{"formula": "Mn2ZnTe4", "sg": "Fd-3m", "case": "-0.8% biaxial strain in the (110) plane", "xc": "PBE", "volume [Å³/atom]": 26.9}
{"formula": "CuC6", "sg": "P6/mmm", "xc": "PBEsol", "volume [Å³/atom]": 8.7}
{"formula": "Cr", "sg": "Fm-3m", "measured": "volume = 12.46 Å³/atom (diffraction)", "xc": "PBE", "volume [Å³/atom]": 11.9}
{"formula": "ordered Sn0.25Ge0.5Si0.25", "sg": "Cm", "case": "+1.5% uniaxial strain along [100]", "xc": "PET-OMat-S (machine-learned potential)", "volume [Å³/atom]": 26.1}
{"formula": "Al2NP", "sg": "P3m1", "xc": "PBE+D3(BJ)", "volume [Å³/atom]": 13.5}
{"formula": "moschelite (HgI)", "measured": "volume = 34.92 Å³/atom (150 K, diffraction)", "xc": "PBEsol+D3(BJ)", "remark": "doubtful: it relaxed to a cell whose proportions differ from the given one's by over 8%", "volume [Å³/atom]": 28.8}
{"formula": "TiO2", "sg": "Fd-3m", "case": "+1.5% biaxial strain in the (001) plane", "measured": "unstrained TiO2 (P42/mnm): volume = 10.39 Å³/atom (300 K, diffraction)", "xc": "rigid-ion Morse (force field)", "volume [Å³/atom]": 23.4}
{"formula": "VNa3P2Cl2", "sg": "Fmm2", "xc": "PET-OMat-S (machine-learned potential)", "volume [Å³/atom]": 28.7}
{"formula": "Sn2Si3CGe4", "sg": "Imm2", "case": "+1% biaxial strain in the (001) plane", "xc": "PET-OMAD-S (machine-learned potential)", "volume [Å³/atom]": 21.4}
{"formula": "WSiGe", "sg": "P3212", "case": "+1.5% uniaxial strain along [0001]", "xc": "r2SCAN+D3(BJ)-ATM", "volume [Å³/atom]": 14.1}
{"formula": "ordered W0.5Mo0.5GeSi", "sg": "Cm", "case": "+1.2% biaxial strain in the (010) plane", "xc": "r2SCAN", "volume [Å³/atom]": 14.5}
{"formula": "ordered In0.5Ga0.5N", "sg": "Pmc2_1", "case": "-1.5% uniaxial strain along [001]", "xc": "PBE+D3", "volume [Å³/atom]": 13.7}
{"formula": "Ga7P6As", "sg": "Imm2", "case": "-1% uniaxial strain along [100]", "xc": "PBE", "volume [Å³/atom]": 21.1}
{"formula": "Al3Ag", "sg": "P4/mmm", "case": "-2% biaxial strain in the (001) plane", "xc": "PET-OMAD-S (machine-learned potential)", "volume [Å³/atom]": 15.7}
{"formula": "BiSn", "sg": "Fm-3m", "xc": "PET-OMAD-S (machine-learned potential)", "volume [Å³/atom]": 30.6}
{"formula": "Janus SnSSe", "xc": "r2SCAN+rVV10", "volume [Å³/atom]": 24.6}